DFT results

Formula; Symmetry; Case; Theory; Remark; Result; experimental value
wurtzite InN; P63mc; Sb substituting for N, 1 in 18; B1WC; doubtful: the run may have ended in a false, metastable or unconverged electronic or spin state; "computed max. energy gap near EF 0.335 eV; computed gap between the highest occupied and lowest unoccupied levels 0.335 eV"; undoped InN (wurtzite, P63mc): band gap = 0.67 eV (300 K)
RbPO2H2; Pnma, no. 62; rubidium-site cesium (CsRb), Cs doping level: 12.5%; B1WC; -; "computed max. energy gap near EF 6.590 eV; computed gap between the highest occupied and lowest unoccupied levels 6.590 eV"; -
In8PoS7Se4; Cm; close pair; DD-r²SCANH; -; "computed max. energy gap near EF 2.467 eV; computed gap between the highest occupied and lowest unoccupied levels 2.467 eV"; -
Fr2KNiF6; I4/mmm, no. 139; neutral hydrogen at an interstitial site (H_i), simulation box of 30 atoms; DFT (PBEsol); doubtful: the moment doesn't fit the electron count, so bands are partly filled on this k-mesh; "computed max. energy gap near EF 0.494 eV; computed gap between the highest occupied and lowest unoccupied levels 0.000 eV"; -
hexagonal YGaO3; P6_3cm, no. 185; gallium-site tantalum (TaGa), 1 out of 6; optB86b-vdW; -; "computed max. energy gap near EF 1.758 eV; computed gap between the highest occupied and lowest unoccupied levels 1.082 eV"; -
wurtzite-stannite copper zinc germanium sulfide; -; copper-site cobalt (CoCu), Co doping level: 25%; HSE06 hybrid DFT; -; "computed max. energy gap near EF 1.202 eV; computed gap between the highest occupied and lowest unoccupied levels 1.202 eV; total spin magnetic moment of the cell 2 μB; largest on-site spin moment 1.883 μB"; undoped Cu2ZnGeS4 (wurtz-stannite, Pmn21): band gap = 2.25 eV (direct)
ordered Sr0.5Ca0.5Y2S4; R3m, no. 160; -; DD-PBE0; -; "computed max. energy gap near EF 3.965 eV; computed gap between the highest occupied and lowest unoccupied levels 3.965 eV"; -
alpha-tin monosulfide; -; -; r²SCANh; -; "computed max. energy gap near EF 1.567 eV; computed gap between the highest occupied and lowest unoccupied levels 1.567 eV"; band gap = 1.1 eV (herzenbergite, indirect)
ordered In0.375Ga0.375Al0.25N; Pm, no. 6; neutral nitrogen vacancy (VN) (site 8 of 8), simulation box of 32 atoms; r²SCAN+D3(BJ)-ATM; -; "computed max. energy gap near EF 1.628 eV; computed gap between the highest occupied and lowest unoccupied levels 0.000 eV"; -
Hg3ZrS2Cl6; P2_1/c, no. 14; mercury-site gold (AuHg) (site 1 of 2), 1 out of 6; revM06; doubtful: the run may have ended in a false, metastable or unconverged electronic or spin state; "computed max. energy gap near EF 3.001 eV; computed gap between the highest occupied and lowest unoccupied levels 0.000 eV; total spin magnetic moment of the cell 0.000 μB; largest on-site spin moment 0.000 μB"; -
KLuW2O8; C2/c; -; DFT (PBEsol); -; "computed max. energy gap near EF 3.481 eV; computed gap between the highest occupied and lowest unoccupied levels 3.481 eV"; -
In2CrAlO6; R3, no. 146; -; r2SCAN meta-GGA; doubtful; computed max. energy gap near EF 1.882 eV; -
alpha-bismuth ferrite; -; -; HSE06 hybrid DFT; -; "computed max. energy gap near EF 3.454 eV; computed gap between the highest occupied and lowest unoccupied levels 3.454 eV; largest on-site spin moment 4.065 μB"; ordered moment = 3.7 μB (perovskite, for Fe, neutron diffraction)
Cs3ReO5; Cmcm, no. 63; neutral oxygen vacancy (VO) (site 1 of 3), simulation box of 36 atoms; HSE06 hybrid DFT; -; "computed max. energy gap near EF 2.299 eV; computed gap between the highest occupied and lowest unoccupied levels 2.299 eV"; -
ordered Ge0.1875Si0.8125; Pmm2, no. 25; -; DFT (PBEsol); -; "computed max. energy gap near EF 0.329 eV; computed gap between the highest occupied and lowest unoccupied levels 0.329 eV"; -
ilmenite-type magnesium metagermanate; -; -; HSE06 hybrid DFT; -; "computed max. energy gap near EF 6.016 eV; computed gap between the highest occupied and lowest unoccupied levels 6.016 eV"; MgGeO3 (Pbca): optical gap = 5.68 eV (polycrystal, 295 K, diffuse reflectance)
β-magnesium molybdate; -; molybdenum-site tantalum (TaMo) (site 2 of 2), 1 out of 4; DD-RSH-CAM; doubtful; computed max. energy gap near EF 3.563 eV; MgMoO4 (C2/m): optical gap = 4.97 eV (the energy at which the edge's Urbach tails converge, from 100 to 500 K, by optical absorption, on a single crystal)
ordered In0.375Ga0.625P; Cm, no. 8; -; mTASK; -; "computed max. energy gap near EF 1.938 eV; computed gap between the highest occupied and lowest unoccupied levels 1.938 eV"; -
ordered In0.375Al0.625P0.125As0.875; Pm, no. 6; neutral phosphorus interstitial (P_i), simulation box of 32 atoms; rMGGAC; -; "computed max. energy gap near EF 0.565 eV; computed gap between the highest occupied and lowest unoccupied levels 0.000 eV"; -
AlNbO4 (aluminum niobate); I4_1md, no. 109; aluminum-site germanium (GeAl), 1 out of 6; DFT (PBEsol); -; "computed max. energy gap near EF 1.829 eV; computed gap between the highest occupied and lowest unoccupied levels 0.000 eV"; -
Fr2LaAgBr6; Fm-3m, no. 225; neutral bromine vacancy (VBr), simulation box of 40 atoms; HSE06 hybrid DFT; -; "computed max. energy gap near EF 1.726 eV; computed gap between the highest occupied and lowest unoccupied levels 1.298 eV; total spin magnetic moment of the cell 1 μB; largest on-site spin moment 0.340 μB"; -
ordered In0.6Ga0.4P0.8As0.2; Cm, no. 8; neutral indium-on-gallium antisite defect (InGa) (site 1 of 2), simulation box of 30 atoms; B3LYP; -; "computed max. energy gap near EF 1.869 eV; computed gap between the highest occupied and lowest unoccupied levels 1.869 eV"; -
InAl5As3Sb3; P3m1; -; HSE06 hybrid DFT; -; "computed max. energy gap near EF 1.002 eV; computed gap between the highest occupied and lowest unoccupied levels 1.002 eV"; -
TlCrF6; R-3, no. 148; -; DFT-LDA; -; "computed max. energy gap near EF 0.536 eV; computed gap between the highest occupied and lowest unoccupied levels 0.536 eV"; -
ordered SnPtS0.5Se3.5; P1, no. 1; neutral sulfur-on-tin antisite defect (SSn), simulation box of 36 atoms; evGW0@r²SCAN; -; "computed max. energy gap near EF 1.203 eV; computed gap between the highest occupied and lowest unoccupied levels 1.203 eV"; -
HgAl2SeTe3; P1, no. 1; selenium-site sulfur (SSe), 1 out of 5; B3LYP; -; "computed max. energy gap near EF 2.191 eV; computed gap between the highest occupied and lowest unoccupied levels 2.191 eV"; -
InGaN2; Cm; O substituting for N (site 8 of 8), 1 in 16; r2SCAN meta-GGA; -; "computed max. energy gap near EF 0.500 eV; computed gap between the highest occupied and lowest unoccupied levels 0.000 eV"; In0.5Ga0.5N (alloy, wurtzite, P63mc): band gap = 1.75 eV (film, 295 K, optical absorption)
chalcopyrite zinc tin phosphide; I-42d, no. 122; zinc-site titanium (TiZn), 1 out of 8; HSE06 hybrid DFT; doubtful; computed max. energy gap near EF 0.885 eV; undoped ZnSnP2 (chalcopyrite, I-42d): band gap = 1.45 eV
Al7PAs6; Cm, no. 8; -; TASK; -; "computed max. energy gap near EF 2.420 eV; computed gap between the highest occupied and lowest unoccupied levels 2.420 eV"; -
ordered Mg0.5Zn0.5O; P3m1, no. 156; neutral helium at an interstitial site (He_i), simulation box of 36 atoms; HSE06@PBE; -; "computed max. energy gap near EF 3.744 eV; computed gap between the highest occupied and lowest unoccupied levels 3.744 eV"; Mg0.5Zn0.5O (alloy): band gap = 4.5 eV (film)
KB3H8; P21/m; Zn substituting for B (4-fold site), 8.33% Zn; evGW0@r²SCAN; -; "computed max. energy gap near EF 4.229 eV; computed gap between the highest occupied and lowest unoccupied levels 4.084 eV"; -
CdZn6Se3Te4; R3m; -; HSE06 hybrid DFT; -; "computed max. energy gap near EF 0.996 eV; computed gap between the highest occupied and lowest unoccupied levels 0.996 eV"; -